As measured, unstrained CuSiO3 (dehydrated dioptase, R-3) has a band gap of 3.52 eV (powder, 300 K, UV-VIS reflectance). Within LC-ωPBE, CuSiO3 in Pmma (+3% axial strain along [010] at fixed cross-section) (remark: not the ground state) is found to have a theoretical electronic band gap of 9.0 eV.

Ti3In in Pm-3m was studied in DFT-HSE06, where its volume per atom equals 18 A^3/atom.

Within rev-vdW-DF2, Ta2NbAsP2 in Amm2 (-1% uniaxial deformation along [001]) is found to have a volume per atom of 16 A^3/atom.

wurtzite-kesterite Cu2ZnSiS4 (+2.4% (100) biaxial strain) was studied in DFT-r2SCAN, where its longest Cu–neighbour distance in the first coordination sphere equals 2.361 Å and its perpendicular strain ε_⊥ along the (100) normal equals -2.139 %.